DFT results

Se2S7 [C2, monoclinic] / r2SCAN+rVV10 / density: 2.37 g/cm³ / cohesive energy: 2.96 eV/atom
CuW8Si15 [P4mm, tetragonal] / r2SCAN meta-GGA / volume: 13 Å³ per atom
C3Bi2Se2 [C2/m, monoclinic], (001)-oriented surface / r2SCAN meta-GGA / surface energy: 0.0 J/m²
BaIr2P2 [P3221] / r2SCAN+rVV10 / net magnetic moment: 0.0 μB per atom
KCu3O4 [P4/mmm] / r2SCAN+U / volume: 14 Å³ per atom
Nb4Ti2N3Cl5F [Pc, monoclinic] / r2SCAN+D4 / volume: 16 Å³ per atom
LaSrSiO3N [Pnma, orthorhombic] / SCAN / volume: 13 Å³ per atom
alpha-quartz-type GaAsO4 [P3_121, trigonal] / r2SCAN+rVV10 / electrons' distance to the next band at their edge: 1.94 eV / holes' least distance to the next band, among the states near their edge: 0.00 eV / hole mass in the lightest direction: 9.97 mₑ / hole mass in the heaviest direction: 14.61 mₑ / distance from the holes' edge to the other spin's: 0.00 eV / holes' distance to the next band at their edge: 0.02 eV
Ni8In4TaTe8 [P63/mmc] / r2SCAN+rVV10 / net magnetic moment: 0.0 μB per atom
ZrSrO3 [R-3, rhombohedral] / HSE06 hybrid DFT / calculated band gap: 6.3 eV
AlRe4Ta3 [I4/mmm, tetragonal], (103)-oriented surface / GGA-PBEsol / surface energy: 3.5 J/m²
Re3Ru2O12 [Cmm2, orthorhombic] / r2SCAN meta-GGA / volume: 11 Å³ per atom
SnAs2 [Pa-3, cubic] / r2SCAN+rVV10 / density: 6.23 g/cm³ / energy above competing phases: 24 meV/atom / cohesive energy: 3.23 eV/atom / states at Fermi level: 0.29 per eV per atom
Al6Co8Sr2NaGe2 [P4/mmm, tetragonal] / r2SCAN meta-GGA / density: 5.16 g/cm³ / cohesive energy: 4.20 eV/atom / states at Fermi level: 0.329 per eV per atom
Mo2Mg2C [P-3m1, trigonal] / r2SCAN meta-GGA / net magnetic moment: 0.0 μB per atom
V2CuO6 [P-1, triclinic] / r2SCAN+U / density: 4.15 g/cm³ / energy above competing phases: 41 meV/atom
Be3Ti [R-3m, rhombohedral] / r2SCAN+rVV10 / formation energy: -0.2 eV per atom
In4ZnCdLi4Se4S6 [P2_1/m, monoclinic] / r2SCAN meta-GGA / density: 4.03 g/cm³ / energy above competing phases: 40 meV/atom / cohesive energy: 3.33 eV/atom
ScFeGe [P-62m] / r2SCAN meta-GGA / net magnetic moment: 0.0 μB per atom
MnV2Si6 [C222, orthorhombic], (130)-oriented surface / r2SCAN meta-GGA / surface energy: 1.9 J/m²
AlF3 [Cmmm, orthorhombic] / r2SCAN meta-GGA / volume: 14 Å³ per atom [measured: AlF3 (R-3c): volume = 10.92 Å³/atom (diffraction)]
chalcopyrite MgSiAs2 / HSE06 hybrid DFT / volume: 23 Å³ per atom
Al2Sc6N [Fm-3m, cubic], (111)-oriented surface / r2SCAN meta-GGA / adsorption energy of whole H2 in r2SCAN: -0.16 eV
SrLa2Cu2O7 [I4/mmm], neutral O vacancy / r2SCAN meta-GGA / change of the net moment by a vacancy: 0.00 μB
AgLa2PO2 [P6_3/mmc, hexagonal] / an optimally tuned hybrid (PBE-based) / tuned share of exact exchange at short range: 22.0 % / spread of the Wannier function that it's tuned on: 3.79 Å²
LaP5 [P2_1/m, monoclinic] / HSE06 hybrid DFT / calculated least direct gap: 0.68 eV
Mg2SrBa5Si4O16 [P2, monoclinic], (101)-oriented surface / r2SCAN meta-GGA / surface energy: 1.0 J/m²
half-Heusler YPdSb [F-43m], (100) surface / r2SCAN+rVV10 (remark: may be polar) / surface energy: 1.4 J/m²
InAg3 [P6_3/mmc, hexagonal] / r2SCAN meta-GGA / bulk modulus: 92 GPa
V2Zn3O8 [P2_1/c, monoclinic] / G₀W₀@r2SCAN / least direct gap by G0W0 from r2SCAN: 5.34 eV / excess of the least direct gap over the band gap by G0W0 from r2SCAN: 0.04 eV [measured: V2Zn3O8 (Cmce): band gap = 2.96 eV (powder, UV-vis absorption edge with integrating sphere)]
W2PdN3 [P-6m2, hexagonal], (20-21)-oriented surface / GGA-PBEsol / surface energy: 2.4 J/m²
Sr2CuGa2As3 [P-6m2] / r2SCAN+rVV10 / density: 5.34 g/cm³ / energy above competing phases: 21 meV/atom / cohesive energy: 3.74 eV/atom